Simulation summary

C2N2Se (space group Cmcm, No. 63) was studied in r²SCAN+D4, where its cell volume per atom equals 20 Å³/atom. Experimentally, C2N2Se (Pbca) has a volume of 18.94 Å³/atom (200 K, diffraction).
Within r2SCAN, BaCu5Ge3 (space group Cmcm, No. 63) is found to have a cell volume per atom of 17 Å³/atom.
Within r²SCAN+rVV10, LiFe2VS4 (space group Fmm2, No. 42) is found to have a cell volume per atom of 20 Å³/atom.
SrCdHf2O6 (space group Imm2, No. 44) was studied in r²SCAN+rVV10, where its cell volume per atom equals 13 Å³/atom.
Within r²SCAN+rVV10, EuPo (space group Fm-3m) is found to have a cell volume per atom of 37 Å³/atom. As measured, it has a volume of 37.93 Å³/atom (diffraction).
Pd2S3Cl (space group C2/m, No. 12) was studied in rev-vdW-DF2, where its cell volume per atom equals 20 Å³/atom.
Na2BeGeO4 (space group I-4, No. 82) was studied in PBE, where its cell volume per atom equals 12 Å³/atom.
Within r²SCAN+D4, IrSeBr (space group F-43m) is found to have a cell volume per atom of 24 Å³/atom.
Within r2SCAN, Ba2TiReO6 (space group R-3m, No. 166) is found to have a cell volume per atom of 14 Å³/atom.
Within r2SCAN, Tm2PdGe3 (space group P6/mmm) is found to have a cell volume per atom of 20 Å³/atom.
HfVSi (space group P4/nmm, No. 129) was studied in PBE, where its cell volume per atom equals 16 Å³/atom.
PdAu (space group I41/amd) was studied in r2SCAN, where its cell volume per atom equals 16 Å³/atom.
Within r²SCAN+rVV10, 3R-molybdenum(IV) telluride (space group R3m, No. 160) is found to have a cell volume per atom of 26 Å³/atom. When MoTe2 (P63/mmc) is measured, the volume is 24.96 Å³/atom (diffraction).
Within r²SCAN+U, MoPO4 (space group Pnma) is found to have a cell volume per atom of 12 Å³/atom.
Within r2SCAN, La2BiO3Br3 (space group C2/m, No. 12) is found to have a cell volume per atom of 22 Å³/atom.
Within r²SCAN+U+rVV10, CsCoWCl6 (space group Pmma) is found to have a cell volume per atom of 29 Å³/atom.
ordered Be3As0.5P1.5 (space group P42/nmc, No. 137) was studied in r²SCAN+rVV10, where its cell volume per atom equals 14 Å³/atom.
Within r2SCAN, BaIn2O4 (space group P21/m) is found to have a cell volume per atom of 16 Å³/atom. In the lab, BaIn2O4 (P21/c) shows a volume of 14.68 Å³/atom (diffraction).
Within r²SCAN+rVV10, MgBeS2 (space group P3m1) is found to have a cell volume per atom of 17 Å³/atom.
Within PBE, Cs4TiTe4 (space group P-421c, No. 114) is found to have a cell volume per atom of 52 Å³/atom.
Within r²SCAN+rVV10, Li2CdZnSb2 (space group I-42d, No. 122) is found to have a cell volume per atom of 23 Å³/atom.
Within r2SCAN, NaCuMnS2 (space group P2/m, No. 10) is found to have a cell volume per atom of 19 Å³/atom.
Within PBE, W6Fe7 (space group R-3m, No. 166) is found to have a cell volume per atom of 13 Å³/atom.
Si2ON2 (space group Cmc21) was studied in PBE, where its cell volume per atom equals 12 Å³/atom. In experiments on it, the volume is 11.81 Å³/atom (diffraction).
Within PBEsol, CaNb3O6 (space group Immm) is found to have a cell volume per atom of 12 Å³/atom.
Within r2SCAN, Ni4SiB (space group P-6) is found to have a cell volume per atom of 10 Å³/atom.
LaNi3P2 (space group P6/mmm, No. 191) was studied in r2SCAN, where its cell volume per atom equals 14 Å³/atom.
Within r²SCAN+rVV10, Hg3AsSeBr (space group P3) is found to have a cell volume per atom of 29 Å³/atom.
manganic fluoride (space group C2/c, No. 15) was studied in r²SCAN+U, where its cell volume per atom equals 13 Å³/atom. In the lab, it shows a volume of 12.55 Å³/atom (diffraction).
Within HSE06, NaPS2 (space group Cc, No. 9) is found to have a cell volume per atom of 24 Å³/atom.
TlCuHfSe3 (space group Cmcm, No. 63) was studied in HSE06, where its cell volume per atom equals 24 Å³/atom.
manganous iodide (space group I-42d, No. 122) was studied in r²SCAN+U, where its cell volume per atom equals 42 Å³/atom.